Calculated properties

We ran DFT-PBEsol on BaSrH3Cl in C2/m, No. 12 and found that its lowest q = 0 optical phonon frequency ν_opt (minus sign if imaginary) is 66.90 cm-1, its average ε∞ is 4.430 and its isotropically averaged refractive index n(λ → ∞) is 2.105.
When Ba3Mg3AsP2H3 in R3, No. 146 is calculated with MACE-MPA-0 (machine-learned potential), the Voigt–Reuss–Hill shear modulus is 29.55 GPa, the isotropic Young's modulus in the Voigt–Reuss–Hill (VRH) scheme is 73.36 GPa, the elastic stiffness coefficient c11 is 103.8 GPa, the elastic stiffness coefficient c12 is 48.31 GPa, the elastic stiffness coefficient c13 is 25.10 GPa and the elastic stiffness coefficient c33 is 53.99 GPa.
When Hf2CuGa in Amm2, No. 38 is calculated with HISS, the density of states N(E) averaged over approximately EF ± 0.2 eV is 0.548 states/eV per atom and the ⟨vF⟩ is 5.127 10⁵ m/s.
When YScAu4 in C2/m, No. 12 is calculated with DFT-r2SCAN, the volume is 19.6 Å3/atom.
When unstrained TiO2 (I41/amd) is measured, the volume is 12.01 Å³/atom (diffraction). We ran r²SCAN+D3(BJ) on anatase TiO2 in I4_1/amd, No. 141 (+1.5% uniaxial strain along [100]) and found that its volume is 11.4 Å3/atom.
We ran DFT-PBEsol on VMoSi3Ge in Cm, No. 8 and found that its volume is 13.3 Å3/atom.
We ran PBEsol+D3(BJ) on KLaBaF6 in P3, No. 143 (remark: doubtful; without LO-TO splitting) and found that its maximum zone-center phonon frequency (no LO-TO splitting) is 411 cm-1.
When Mg5OSe4 in Immm, No. 71 is calculated with DFT-r2SCAN, the hole conductivity effective mass (directional harmonic mean) is 0.504 m₀.
We ran DFT-HSE06 on In4GaAl3As8 in P-4m2, No. 115 and found that its theoretical band-gap energy is 1.26 eV.
When WMo2 in Cmcm, No. 63 is calculated with DFT-r2SCAN, the a is 4.467 Å, the b lattice parameter is 13.39 Å, the c-axis length is 3.154 Å, the density is 13.22 g cm⁻³ and the mean nearest-neighbor separation is 2.732 Å.
We ran DFT-r2SCAN on MgZn3Se2Te2 in P3m1 (at 2 GPa) and found that its volume is 25.8 Å3/atom.
When ordered GeS0.5Se1.5 in Cm, No. 8 is calculated with rVV10, the volume is 28.6 Å3/atom.
We ran rev-vdW-DF2 on LaOsSi3 in I4mm (-2% biaxial strain in the (001) plane) and found that its volume is 17.9 Å3/atom.
When Cd2Mg2ZnSe5 in R3m, No. 160 is calculated with PET-MAD-S 1.6 (machine-learned potential), the B0 is 50 GPa.
We ran DFT-HSE06 on AlIn2GaO4F4 in Cm, No. 8 and found that its average electron effective mass is 0.36 m₀.
When Zr2RuZn in P4/mmm, No. 123 is calculated with DFT-HSE06, the formation energy per atom is -0.55 eV atom⁻¹.